| Crystal | Space group | System | Functional | Remark | Result | lab value |
|---|---|---|---|---|---|---|
| Zr<sub>2</sub>S<sub>3</sub>Se | - | two-dimensional (2D) nanosheet, biaxially strained in plane by -0.8% | GGA-PBEsol | doubtful | mean electron effective mass 1.02 m_e | - |
| Sn<sub>2</sub>CO | R-3m, No. 166 | - | GGA-PBE | without LO-TO splitting | highest zone-center phonon frequency 300 cm-1 | - |
| 4H-zinc monosulfide | - | - | GLLB-SC | - | computed band gap 3.77 eV | band gap 3.85 eV (4H) |
| barium zinc oxide (BaZnO<sub>2</sub>) | P3<sub>1</sub>21, No. 152 | biaxial ε<sub>∥</sub> = +1.5%, (0001) plane | CHGNet 0.3.0 (machine-learned potential) | - | volume 17.8 Å³/atom | unstrained BaZnO2 (P3121): volume 16.84 Å³/atom (diffraction) |
| In<sub>2</sub>ScYN<sub>4</sub> | Cm, No. 8 | - | r²SCAN | - | lattice constant a 11.00 Å; lattice constant b 3.328 Å; lattice constant c 5.710 Å; density 6.757 g/cm³; mean distance to the nearest neighbour 2.296 Å; β of the conventional cell 99.33 ° | - |
| Al<sub>6</sub>P<sub>4</sub>SbAs | Pm, No. 6 | - | GGA-PBEsol | - | mean distance from the Al site to its 4 nearest neighbours 2.436 Å | - |
| Hf<sub>2</sub>VS<sub>6</sub> | - | two-dimensional (2D) nanosheet | GGA-PBE | - | density of states within about 0.2 eV of the Fermi level 0.486 states/eV per atom; spin polarisation near the Fermi level 98.52 %; largest spin moment on one atom 1.031 μB | - |
| NiPt<sub>2</sub>Co<sub>2</sub>Fe<sub>5</sub> | P4/mmm, No. 123 | - | SevenNet-l3i5 (machine-learned potential) | doubtful: it relaxed to a cell whose proportions differ from the given one's by over 8% | volume 12.3 Å³/atom | - |
| CaNa<sub>2</sub>OF<sub>2</sub> | P4/mmm, No. 123 | uniaxial strain ε = +1% along [001] | revPBE+D3(BJ) | - | energy relative to the unstrained cell 0.719 meV/atom; uniaxial stress, positive in tension 1.328 GPa | - |
| NiPtK<sub>4</sub>H<sub>4</sub> | P4/mmm, No. 123 | - | GGA-PBE | - | shear modulus (Hill average) 9.78 GPa; Young's modulus (Hill average) 24.74 GPa; elastic constant C11 30.64 GPa; elastic constant C12 13.61 GPa; elastic constant C13 7.72 GPa; elastic constant C33 38.67 GPa | - |
| PbTiSb2 | R3m, #160 | - | GGA-PBE | - | lattice constant a 4.633 Å; lattice constant c 23.66 Å; density 5.648 g/cm³; mean distance to the nearest neighbour 2.751 Å; shortest distance from Sb to its first shell of neighbours 2.615 Å; longest distance from Sb to its first shell of neighbours 2.739 Å | - |
| CuGa<sub>2</sub> | P-3m1, No. 164 | - | GGA-PBE | - | density 7.174 g/cm³; mean distance to the nearest neighbour 2.582 Å; lattice constant a 2.990 Å; lattice constant c 6.071 Å; mean distance from the Ga site to its 12 nearest neighbours 2.845 Å | - |
| In<sub>3</sub>AlN<sub>4</sub> | Cm, No. 8 | biaxial ε<sub>∥</sub> = -2.25%, (010) plane | r²SCAN | - | longest distance from N to its first shell of neighbours 2.202 Å; strain normal to the (010) plane 2.089 % | - |
| Si7C | P3m1 | on the lattice of Ge7C | GGA-PBEsol | - | density of states within about 0.2 eV of the Fermi level 0.080 states/eV per atom | - |
| Al<sub>3</sub>BN<sub>4</sub> | P-43m, No. 215 | biaxially strained by +3.6% in the (001) plane, cell otherwise fixed | r²SCAN | - | hole mass (harmonic mean over directions) 0.757 m_e; energy relative to the unstrained cell 37.48 meV/atom; mean in-plane stress, positive in tension 16.97 GPa | - |
| hafnium germanate (HfGeO<sub>4</sub>) | Pc, No. 7 | - | DFT-LDA | - | density 8.585 g/cm³; mean distance to the nearest neighbour 1.854 Å; lattice constant a 4.802 Å; lattice constant b 4.875 Å; lattice constant c 5.238 Å; β of the conventional cell 96.24 ° | - |